Computed values

## Be1 Cd2 Te3 (Cc, monoclinic)
HISS+SOC results
volume: 29.9 Å3/atom

## Zn4SSe2Te (R3m)
HISS+SOC results
volume: 23.3 Å3/atom

## Nb2 Si2 Ti1 (P4/mbm, tetragonal)
DFT (LDA) results
volume: 15.0 Å3/atom

## Ag1 F6 K1 Ti1 (P312, trigonal)
DFT (LDA) results
volume: 15.7 Å3/atom

## Bi1 Ca3 H3 P2 Zn3 (R3, rhombohedral)
r2SCAN+SOC results
volume: 17.5 Å3/atom

## YScO2 (R-3m), at 12 GPa
DFT (r2SCAN) results
volume: 15.3 Å3/atom

## Pt1 Ru1 (R3̄m, rhombohedral)
hybrid DFT (HSE06) results
volume: 14.2 Å3/atom

## Hg1 S1 Te3 Zn3 (P3m1, trigonal), ε_biax = +0.8% in the (101̄0) plane
GAM results
volume: 30.8 Å3/atom

## Cs2 F6 Na1 Zn1 (Fm3̄m, cubic), 8 GPa
DFT-PBEsol results
volume: 14.3 Å3/atom

## Y5 Zn1 (P4/mmm, tetragonal)
SevenNet-0 (machine-learned potential) results
volume: 29.5 Å3/atom

## O4 Sn1 Ti1 (I4̄m2, tetragonal), superlattice, 1/1 stacking
DFT (r2SCAN) results
volume: 12.7 Å3/atom

## Hf2 Mo1 Pd1 (Fm3̄m, cubic)
DFT (LDA) results
volume: 17.0 Å3/atom

## ordered BaS₀.₂Se₀.₈ (Immm, orthorhombic)
DFT (r2SCAN) results
volume: 36.0 Å3/atom

## zinc-blende AlAs (F-43m), -0.75% biaxial strain in the (001) plane
DFT (r2SCAN) results
volume: 22.7 Å3/atom
observed: unstrained AlAs (F-43m): volume 22.67 Å³/atom (diffraction)

## Ga1 In2 Zr1 (I4/mmm, tetragonal), 0.5 GPa
DFT (r2SCAN) results
volume: 20.5 Å3/atom

## ordered Ta₀.₅Nb₀.₅Bi (Pmm2, orthorhombic), ε_biax = +1% in the (010) plane
rev-vdW-DF2 results
volume: 23.8 Å3/atom

## Cs3 F6 Sb1 (R3, rhombohedral)
DFT-PBEsol results
volume: 23.4 Å3/atom

## ordered AlP₀.₅As₀.₅ (Pmc2₁, orthorhombic), 2 GPa
PET-MAD-S 1.6 (machine-learned potential) results
volume: 21.2 Å3/atom

## Al5P4Sb (R3m)
r2SCAN+D3(BJ) results
volume: 21.9 Å3/atom

## N1 Ni3 Sn1 (Pm3̄m, cubic), ε_biax = -3% in the (111) plane
HISS results
volume: 11.2 Å3/atom

## Ga1 Hf2 Si3 (R3̄m, rhombohedral)
DFT (r2SCAN) results
volume: 15.5 Å3/atom

## Ag1 Si1 Y2 (Amm2, orthorhombic)
HSE03 results
volume: 23.9 Å3/atom

## Al2CO (R-3m), +2% biaxial strain in the (11-20) plane
hybrid DFT (HSE06) results
volume: 10.2 Å3/atom

## As1 In1 O1 Zn1 (R3̄m, rhombohedral)
DFT-PBEsol results
volume: 16.5 Å3/atom